DFT results

PET-MAD-S 1.6 (machine-learned potential) run on MoZr2N (space group Immm) finished: lowest optical phonon at the zone centre (negative if imaginary) = 139.2 cm⁻¹
PBEsol run on V₃In (space group Pm3̄n, no. 223) finished: lowest optical phonon at the zone centre (negative if imaginary) = 75.25 cm⁻¹
PBEsol run on AgGaO2 (space group I-42d) finished: lowest optical phonon at the zone centre (negative if imaginary) = 33.53 cm⁻¹
PBEsol run on cadmium metaborate (space group Cccm, no. 66), under uniaxial strain of -1.6% in the [100] direction finished: lowest optical phonon at the zone centre (negative if imaginary) = 43.08 cm⁻¹, mean electronic relative permittivity = 3.531, long-wavelength refractive index (mean over directions) = 1.879
vdW-DF-cx run on tetragonal silver cadmium iodide (space group I4̄2m, no. 121), +1.2% biaxial strain parallel to (100) finished: lowest optical phonon at the zone centre (negative if imaginary) = 24.36 cm⁻¹
PET-MAD-S 1.6+D3(BJ) (machine-learned potential) run on InGaAt₆ (space group C2, no. 5) finished: lowest optical phonon at the zone centre (negative if imaginary) = 31.85 cm⁻¹
r2SCAN run on GaAl₃N₄ (space group P4̄m2, no. 115) finished: lowest optical phonon at the zone centre (negative if imaginary) = 190.1 cm⁻¹, mean lattice thermal conductivity at 300 K = 125.2 W/(m K), lattice thermal conductivity across the c axis at 300 K = 149.2 W/(m K), lattice thermal conductivity along the c axis at 300 K = 77.14 W/(m K), mean lattice thermal conductivity at 300 K with a single isotope of each element = 129.9 W/(m K)
MACE-MPA-0 (machine-learned potential) run on Sr₃Ga₃Ge₂SbO₁₄ (space group P321, no. 150) finished: lowest optical phonon at the zone centre (negative if imaginary) = 46.96 cm⁻¹
r2SCAN run on Fr2NaAlF6 (space group Fm-3m) finished: lowest optical phonon at the zone centre (negative if imaginary) = 67.74 cm⁻¹
r2SCAN run on rubidium hydrogen sulfide (space group P2₁/m, no. 11), +1.5% biaxial strain in (010), no Poisson relaxation finished: lowest optical phonon at the zone centre (negative if imaginary) = 36.05 cm⁻¹, mean electronic relative permittivity = 2.608, long-wavelength refractive index (mean over directions) = 1.615
PBEsol run on Nb3Ir (space group Pm-3n), +1% biaxial strain in the (001) plane finished: lowest optical phonon at the zone centre (negative if imaginary) = 106.3 cm⁻¹
rigid-ion Morse (force field) run on MgZnGeO₄ (space group Imma, no. 74) finished: lowest optical phonon at the zone centre (negative if imaginary) = 151.5 cm⁻¹
PBEsol run on BeZn3Te4 (space group P-4m2), +1.2% biaxial strain in the (100) plane finished: lowest optical phonon at the zone centre (negative if imaginary) = 49.06 cm⁻¹, mean electronic relative permittivity = 8.651, long-wavelength refractive index (mean over directions) = 2.941
HSE06 run on WAlO4 (space group Cmmm), +2% biaxial strain in the (001) plane finished: lowest optical phonon at the zone centre (negative if imaginary) = 181.9 cm⁻¹
r2SCAN run on strontium chromate (space group I4₁/amd, no. 141) finished: lowest optical phonon at the zone centre (negative if imaginary) = 55.87 cm⁻¹, mean lattice thermal conductivity at 300 K = 4.391 W/(m K), lattice thermal conductivity across the c axis at 300 K = 3.498 W/(m K), lattice thermal conductivity along the c axis at 300 K = 6.178 W/(m K), mean lattice thermal conductivity at 300 K with a single isotope of each element = 4.399 W/(m K)
HISS run on TiWP₂ (space group P3̄m1, no. 164) finished: lowest optical phonon at the zone centre (negative if imaginary) = 215.1 cm⁻¹
PBEsol run on Sr₅Se₄Te (space group Immm, no. 71), under uniaxial strain of +2.4% in the [001] direction finished: lowest optical phonon at the zone centre (negative if imaginary) = 56.25 cm⁻¹, mean electronic relative permittivity = 5.562, long-wavelength refractive index (mean over directions) = 2.358
PBEsol run on magnesium silicon nitride (space group R3m, no. 160) finished: lowest optical phonon at the zone centre (negative if imaginary) = 198.5 cm⁻¹, mean lattice thermal conductivity at 300 K = 62.67 W/(m K), lattice thermal conductivity across the c axis at 300 K = 72.58 W/(m K), lattice thermal conductivity along the c axis at 300 K = 42.84 W/(m K), mean lattice thermal conductivity at 300 K with a single isotope of each element = 67.19 W/(m K); vs observed: MgSiN2 (Pna21): thermal conductivity = 23 W/(m K) (ceramic, 300 K), thermal conductivity = 23 W/(m K) (polycrystal, 300 K)
PBEsol run on thortveitite-type cobalt pyroarsenate, at 10 GPa finished: lowest optical phonon at the zone centre (negative if imaginary) = -111.2 cm⁻¹
LDA run on ScAgPtZn (space group F4̄3m, no. 216) finished: lowest optical phonon at the zone centre (negative if imaginary) = 102.8 cm⁻¹
r2SCAN run on PbCaF₄ (space group P4/mmm, no. 123) finished: lowest optical phonon at the zone centre (negative if imaginary) = 104.4 cm⁻¹, mean lattice thermal conductivity at 300 K = 2.827 W/(m K), lattice thermal conductivity across the c axis at 300 K = 3.059 W/(m K), lattice thermal conductivity along the c axis at 300 K = 2.363 W/(m K), mean lattice thermal conductivity at 300 K with a single isotope of each element = 2.830 W/(m K)
PBEsol run on HfZr₃Al₄ (space group Cm, no. 8) finished: lowest optical phonon at the zone centre (negative if imaginary) = 42.91 cm⁻¹
r2SCAN run on Cr2FeAl (space group Pmmm), +2.4% biaxial strain in the (001) plane, other dimensions held finished: lowest optical phonon at the zone centre (negative if imaginary) = 124.8 cm⁻¹
HSE06 run on W₂RuNi (space group Pmm2, no. 25), under uniaxial strain of -1% in the [001] direction finished: lowest optical phonon at the zone centre (negative if imaginary) = 36.59 cm⁻¹
LDA run on HfPdNiGa (space group F4̄3m, no. 216) finished: lowest optical phonon at the zone centre (negative if imaginary) = 94.14 cm⁻¹
PBEsol run on Ti₂ZrNi₄Sb₄ (space group I4̄2m, no. 121), [100], [001] shear strain component = +3% finished: lowest optical phonon at the zone centre (negative if imaginary) = 102.1 cm⁻¹
PBEsol run on InAl₂N₃ (space group I4̄m2, no. 119), +1% biaxial strain in (001), no Poisson relaxation finished: lowest optical phonon at the zone centre (negative if imaginary) = 157.4 cm⁻¹, mean electronic relative permittivity = 5.748, long-wavelength refractive index (mean over directions) = 2.397
r²SCAN+D3(BJ) run on ε-indium monoselenide finished: lowest optical phonon at the zone centre (negative if imaginary) = 17.39 cm⁻¹, mean lattice thermal conductivity at 300 K = 8.309 W/(m K), lattice thermal conductivity across the c axis at 300 K = 11.81 W/(m K), mean lattice thermal conductivity at 300 K with a single isotope of each element = 8.484 W/(m K); vs observed: InSe (γ, R3m): thermal conductivity = 1.74 W/(m K) (along c), thermal conductivity = 8.5 W/(m K) (in the basal plane)
PET-MAD-S 1.6+D3(BJ) (machine-learned potential) run on LiYBr₄ (space group C2/m, no. 12) finished: lowest optical phonon at the zone centre (negative if imaginary) = 58.56 cm⁻¹
r2SCAN run on InCuS₂ (space group P3m1, no. 156) finished: lowest optical phonon at the zone centre (negative if imaginary) = 74.75 cm⁻¹
PET-OMat-S (machine-learned potential) run on Ti₄C₂SbTe (space group P6̄m2, no. 187) finished: lowest optical phonon at the zone centre (negative if imaginary) = 85.33 cm⁻¹
PBEsol run on Cd₂GaPN₄ (space group Pmn2₁, no. 31), constrained to the Cd₂InPN₄ lattice finished: lowest optical phonon at the zone centre (negative if imaginary) = 78.08 cm⁻¹